DFT results

* tetragonal SmSF (P4/nmm), under 8 GPa pressure: PBEsol average volume per atom 16 Å³/atom [measured: SmSF (P4/nmm) at ambient pressure: volume 17.29 Å³/atom (diffraction)]
* triclinic C<sub>3</sub>H<sub>5</sub>NTe<sub>2</sub> (P-1), under 2 GPa pressure: HSE06+D3 average volume per atom 13 Å³/atom
* tetragonal BePbSTe (I-4m2): r2SCAN calculated density 6.193 g/cm³, avg. NN distance r<sub>NN</sub> 2.427 Å, lattice parameter a 6.174 Å, unit-cell edge length c 10.57 Å, average distance from the Be site to its 6 nearest neighbors 2.817 Å
* tetragonal Ga<sub>2</sub>Ta<sub>2</sub>Fe (P4/mbm): MS-PBEl DOS within ~0.2 eV of E<sub>F</sub> 0.414 states/eV per atom, spin polarization near E<sub>F</sub> 16.63 %, largest single-site spin moment (m<sub>max</sub>) 2.198 μ_B
* trigonal SnTaHf<sub>2</sub>S<sub>8</sub> (P3m1): sX-LDA DOS within ~0.4 eV of E<sub>F</sub> 0.189 states/eV per atom
* trigonal Ga<sub>2</sub>Ni<sub>2</sub>ScSr (P-3m1): r2SCAN heat of formation -0.5 eV atom⁻¹
* triclinic CdAg<sub>2</sub>Br<sub>2</sub>I<sub>2</sub> (P1): r2SCAN average volume per atom 35 Å³/atom
* tetragonal Ca<sub>4</sub>SbS<sub>2</sub>Cl (I4/mmm): PBEsol Debye temperature Θ<sub>D</sub> from the average sound velocity 351.6 K
* trigonal Sn<sub>8</sub>PtNi<sub>7</sub> (P-3m1), -0.75% axial strain in the [1-100] direction: r2SCAN avg. transverse strain ε<sub>T</sub> 0.258 %
* hexagonal GaAlNi<sub>6</sub>Si<sub>4</sub> (P6/mmm): LDA (remark: doubtful: it includes the strain energy of another functional's geometry) heat of formation -0.5 eV atom⁻¹
* FeIr3 (P63/mmc): r2SCAN (remark: not the ground state) DOS within ~0.2 eV of E<sub>F</sub> 0.940 states/eV per atom, spin polarization near E<sub>F</sub> 54.34 %, largest single-site spin moment (m<sub>max</sub>) 3.141 μ_B
* tetragonal GeIn<sub>2</sub>Te<sub>4</sub> (I-4): r2SCAN heat of formation -0.3 eV atom⁻¹
* chalcopyrite GaCuS<sub>2</sub>, uniaxial [100] strain of +1.5%, laterally clamped: GW (G0W0 from r2SCAN) computed E<sub>g</sub> (direct) 1.602 eV [measured: unstrained GaCuS2 (chalcopyrite, I-42d): band gap 2.43 eV]
* rhombohedral Mo<sub>3</sub>Cr<sub>3</sub>Si<sub>2</sub> (R-3), under 2.5 GPa pressure: PBEsol average volume per atom 13 Å³/atom
* hexagonal Zr<sub>6</sub>TiLu (P-6m2): MACE-MPA-0 (machine-learned potential) elastic tensor component C<sub>44</sub> 36.61 GPa, ν<sub>H</sub> 0.314, polycrystalline longitudinal sound velocity 4.406 km/s, polycrystalline transverse sound velocity 2.295 km/s, Debye temperature Θ<sub>D</sub> from the average sound velocity 268.9 K
* triclinic C<sub>10</sub>H<sub>10</sub>FeN<sub>4</sub>O<sub>10</sub> (P-1), under 3 GPa pressure: r2SCAN+rVV10 magnetization M 0.1 μB/atom
* WMo2S3Se3 (Cm): GFN1-xTB (tight binding) (remark: doubtful: it relaxed to a cell whose proportions differ from the given one's by over 8%) effective mass of electrons 1.01 mₑ
* orthorhombic Sn<sub>2</sub>Fe<sub>5</sub>Si (Cmmm): r2SCAN (remark: not the ground state; doubtful: it relaxed to a cell whose proportions differ from the given one's by over 8%) heat of formation 0.3 eV atom⁻¹
* tetragonal GeSn<sub>2</sub>Zn<sub>3</sub>O<sub>6</sub> (P4mm), under 3 GPa pressure: rev-vdW-DF2 effective mass of electrons 0.71 mₑ
* trigonal Sn<sub>3</sub>Cu<sub>7</sub>Ni<sub>2</sub> (P3m1), under 20 GPa pressure: r2SCAN volume change -10.27 %
* monoclinic Ga<sub>2</sub>Al<sub>2</sub>ScN<sub>5</sub> (C2): HSE06 average volume per atom 12 Å³/atom
* tetragonal Cu<sub>6</sub>IrNi (P4/mmm), -1% (001) biaxial strain: r2SCAN lattice strain perpendicular to the (001) planes 1.870 %
* rhombohedral PtRh<sub>4</sub> (R-3m): PET-OMat-S (machine-learned potential) (remark: without LO-TO splitting) highest phonon wavenumber at q = 0 (without LO–TO splitting) 228 1/cm
* tetragonal SrZrO3 (I4/mcm), at 3 GPa: TASK effective mass of electrons 0.69 mₑ